Task: estimate the r2SCAN+rVV10 result for Sr4N2IBr (space group R-3m).
Answer: shear modulus 31 GPa and Young's modulus 77 GPa

Q: What does r2SCAN meta-GGA give for the Ni2Sc2Si3 (131) surface (space group Cmcm) (spin-paired calculation)?
A: The surface energy is 1.83 J/m².

Task: estimate the r2SCAN+U+rVV10 result for MoCu2O5 (space group C2/m).
Answer: volume 13.1 Å³ per atom

Q: What does r2SCAN meta-GGA give for HfNi2Sb (space group P63/mmc)?
A: The density is 11.15 g/cm³, the energy above competing phases is 50 meV/atom, the cohesive energy is 5.09 eV/atom and the states at Fermi level is 0.66 per eV per atom.

Q: What does r2SCAN+rVV10 give for the InCd2AgSe4 (001) surface (space group I-42m)?
A: The surface energy is 0.54 J/m².

Task: estimate the r2SCAN meta-GGA result for HfMnAl (space group Amm2).
Answer: largest atomic moment 3.19 μB, magnetisation 0.24 T and size of the spin polarisation at Fermi level 2 %

Q: What does r2SCAN meta-GGA give for Ir3YB2 (space group P6/mmm)?
A: The magnetic moment is 0.00 μB per atom.

Task: estimate the r2SCAN+rVV10 result for NbAg3Se4 (space group P-43m).
Answer: volume 28.8 Å³ per atom

Task: estimate the r2SCAN meta-GGA result for In2AsP (space group P-4m2).
Answer: density 5.14 g/cm³, energy above competing phases 6 meV/atom and cohesive energy 3.14 eV/atom

Q: What does r2SCAN meta-GGA give for the Al4Ag4Sc3 (110) surface (space group Immm)?
A: The work function is 3.91 eV.

Task: estimate the r2SCAN meta-GGA result for Ir3Sr2O8 (space group C2/m).
Answer: bulk modulus 129 GPa

Q: What does diffusion Monte Carlo on cohesion (with LDA's fixed nodes) give for γ-magnesium hydride?
A: The cohesive energy by diffusion Monte Carlo is 2.36 eV per atom.
In the lab, MgH2 (P42/mnm) shows a cohesive energy of 2.27 eV per atom.

Q: What does r2SCAN meta-GGA give for V3Te2 (space group I4/mmm) (remark: the magnetic order is undecided)?
A: The largest atomic moment is 1.77 μB, the magnetisation is 0.18 T, the size of the spin polarisation at Fermi level is 42 % and the lead of parallel spins over the best other order is -40 meV per magnetic atom.

Q: What does the RPA on formation and cohesion (on r2SCAN's orbitals) give for rock salt magnesium selenide?
A: The cohesive energy by the RPA is 3.40 eV per atom and the formation energy by the RPA is -1.527 eV per atom.
Experiment gives it a formation enthalpy of -272 kJ/mol, or -1.41 eV/atom (NaCl type (B1), 298 K). Experiment gives MgSe (phase not stated) a cohesive energy of 662 kJ/mol (heats of formation).

Q: What does HSE06 hybrid DFT give for nickel germanate (space group Fd-3m)?
A: The volume is 9.9 Å³ per atom.

Q: What does r2SCAN meta-GGA give for Ti3Te2 (space group I4/mmm)?
A: The formation energy is -0.63 eV per atom.

Task: estimate the r2SCAN meta-GGA result for MoYB4 (space group P6/mmm) (spin-paired calculation).
Answer: formation energy -0.55 eV per atom

Q: What does r2SCAN meta-GGA give for HfSiSe (space group P4/nmm)?
A: The volume is 19.3 Å³ per atom.
As measured, it has a volume of 18.27 Å³/atom (diffraction).

Q: What does r2SCAN meta-GGA give for GaTi3C (space group Cmcm)?
A: The shear modulus is 115 GPa and the Young's modulus is 277 GPa.

Task: estimate the r2SCAN meta-GGA result for HgLu3N (space group Pm-3m).
Answer: volume 19.9 Å³ per atom

Q: What does r2SCAN meta-GGA give for the Cu4Nb5Si4 (110) surface (space group I4/m)?
A: The work function is 4.22 eV.

Q: What does r2SCAN meta-GGA give for TlTi6Sb (space group Pm-3)?
A: The largest atomic moment is 0.70 μB, the magnetisation is 0.00 T, the size of the spin polarisation at Fermi level is 0.00 % and the lead of parallel spins over the best other order is -8 meV per magnetic atom.

Task: estimate the diffusion Monte Carlo on cohesion (with LDA's fixed nodes) result for Li5PS4Cl2 (space group Amm2).
Answer: cohesive energy by diffusion Monte Carlo 3.58 eV per atom

Task: estimate the r2SCAN meta-GGA result for Mn2TiO6 (space group P-31m).
Answer: formation energy -2.42 eV per atom

Q: What does r2SCAN meta-GGA give for the tetragonal magnesium cobalt hydride (100) surface (spin-paired calculation)?
A: The surface energy is 0.88 J/m².

Task: estimate the diffusion Monte Carlo on cohesion (with LDA's fixed nodes, against r2SCAN) result for Mg3NF3 (space group Pm-3m).
Answer: correction by diffusion Monte Carlo to the cohesive energy -0.06 eV per atom

Task: estimate the HSEsol result for K2SiTe4 (space group P21/c).
Answer: magnetic moment 0.00 μB per atom

Task: estimate the diffusion Monte Carlo on cohesion (with LDA's fixed nodes, against r2SCAN) result for Ba2SrAs2O8 (space group R-3m).
Answer: correction by diffusion Monte Carlo to the cohesive energy -0.01 eV per atom

Q: What does r2SCAN meta-GGA give for ZrHf2Si2 (space group P4/mbm)?
A: The formation energy is -0.85 eV per atom.

Q: What does HSE06 hybrid DFT give for BaAs2P (space group C2)?
A: The calculated least direct gap is 1.20 eV.

Q: What does r2SCANh give for CuCr2O4 (space group I41/amd)?
A: The formation energy is -2.02 eV per atom.
In the lab, CuCr2O4 (I41/amd) shows a formation enthalpy of -1293 kJ/mol (298 K).

Q: What does r2SCAN meta-GGA give for Tl8Pb (space group I4/mmm)?
A: The density is 11.22 g/cm³, the energy above competing phases is 9 meV/atom, the cohesive energy is 2.16 eV/atom and the states at Fermi level is 0.42 per eV per atom.